Computed values

crystal & space group & case & functional & remark & result & expt. \\
\hline
(103)-oriented SrAu$_{4}$Cd$_{2}$ surface & I4/mmm & - & r²SCAN & - & specific surface energy 0.85 J m⁻² & - \\
Sb2Te3 & C2/m & interstitial F & r²SCAN+rVV10, against HSE06's band edges & - & donor depth below E$_{c}$ 0.47 eV; acceptor transition level relative to the valence band maximum 0.05 eV; ionization energy of the deepest defect level, measured from the nearer band edge 0.05 eV & - \\
CsCl-type ZrPd & - & - & r²SCAN & - & E$_{form}$ -0.58 eV/atom & ZrPd (Cm): formation enthalpy -122.6 kJ/mol (high-temperature mixing calorimetry at 1400 K) \\
BiAsTeSe2 & R3m & - & r²SCAN+rVV10, from the elastic constants & - & polycrystalline P-wave velocity V$_{P}$ 3.09 km s⁻¹; v$_{t}$ (polycrystal) 1.81 km s⁻¹; θ$_{D}$ from the elastic constants C$_{ij}$ 189 K & - \\
Y$_{2}$O$_{2}$(CO$_{3}$) (yttrium oxycarbonate) & Cmcm & - & r²SCAN & - & crystallographic density D$_{x}$ 4.62 g cm⁻³; formation energy ΔE$_{cp}$ relative to the most competing phases 32 meV atom⁻¹; cohesive energy of the solid 6.82 eV/atom & - \\
YBO$_{3}$ (yttrium borate) & P2$_{1}$/c & (001) surface plane & r²SCAN+rVV10 & - & specific surface energy 1.04 J m⁻² & - \\
Sm2BeGa2O7 & P-421m & - & r²SCAN & - & crystallographic density D$_{x}$ 6.22 g cm⁻³; formation energy ΔE$_{cp}$ relative to the most competing phases 68 meV atom⁻¹ & - \\
Co3Pt7 & P4/mmm & - & r²SCAN+rVV10 & - & volume per atom 14.0 Å³ per atom & - \\
MnFe$_{3}$Co$_{4}$ & Im$\bar{3}$m & - & r²SCAN & - & K$_{0}$ 203 GPa & - \\
Ca$_{7}$Sc$_{16}$RhSe$_{32}$ & C2/m & - & r²SCAN & - & shear modulus 28 GPa; Young's modulus of elasticity 71 GPa & - \\
In2Ni9Tb & No. 127 & (001) facet & r²SCAN & - & E$_{ad}$ of H using r²SCAN -0.51 eV; E$_{ad}$ of O using r²SCAN -0.20 eV; r2SCAN-calculated ΔΔE_ads(H − O) -0.31 eV & - \\
Ba$_{7}$SrW$_{16}$O$_{48}$(TeO$_{3}$)$_{8}$ & Cm & - & HSE & - & computed E$_{g}$ (with SOC) 4.15 eV & - \\
NbAs$_{2}$ (niobium diarsenide) & C2/m & (20$\bar{1}$) surface plane & r²SCAN & - & specific surface energy 1.10 J m⁻² & - \\
Hf$_{6}$CN$_{2}$ & P4$_{2}$/mnm & - & r²SCAN & - & shear modulus 99 GPa; Young's modulus of elasticity 254 GPa & - \\
T2-MgAl$_{2}$C$_{2}$ & - & - & the study of doping limits (r²SCAN, against HSE06's band edges) & - & n-type doping limit below the CBM 0.22 eV; p-type doping limit above the VBM -0.08 eV & - \\
Co(C$_{5}$H$_{3}$ON$_{4}$)(N$_{3}$)·H$_{2}$O & P2$_{1}$/c & - & r²SCAN+rVV10 & the magnetic order is undecided & magnetic moment per atom 0.15 μ_B/atom & - \\
BaCaMg$_{2}$P$_{2}$F$_{2}$ & P4/nmm & - & r²SCAN & - & E$_{form}$ -2.25 eV/atom & - \\
Sc$_{3}$InS$_{6}$ & C2/c & - & r²SCAN+rVV10 & - & volume per atom 21.4 Å³ per atom & - \\
alpha-bismuth ferrite & - & - & r²SCAN & - & volume per atom 12.4 Å³ per atom & volume 12.46 Å³/atom (298 K, diffraction) \\
(201)-oriented SmPdSn surface & Pnma & - & r²SCAN & - & WF 3.48 eV & - \\
MnB$_{2}$O$_{4}$ & Pbcn & - & r²SCAN+U & - & magnetic moment per atom 0.00 μ_B/atom & - \\
Wadsley–Roth Nb$_{9}$VO$_{25}$ & - & - & a learned potential, on slabs that it relaxed and DFT didn't & - & mean surface energy γ of the equilibrium morphology (slabs relaxed by ML force field, not by DFT) 1.14 J m⁻²; surface area share of the dominant form in the equilibrium morphology (slabs relaxed by ML potential, not DFT) 33 %; equilibrium morphology flatness from MLFF-optimised slabs without DFT re-optimisation 1.14; Wulff shape elongation (MLIP-relaxed slabs, no DFT relaxation) 1; ECS sphericity from MLFF-relaxed slabs without DFT relaxation 0.92 & - \\
Cs$_{6}$Mn$_{3}$Cl$_{14}$ & P3 & - & r²SCAN+U+rVV10 & - & shear modulus 3 GPa; Young's modulus of elasticity 9 GPa & - \\
Sc$_{3}$ReSi$_{3}$ & Pnma & - & r²SCAN & - & K$_{0}$ 128 GPa & - \\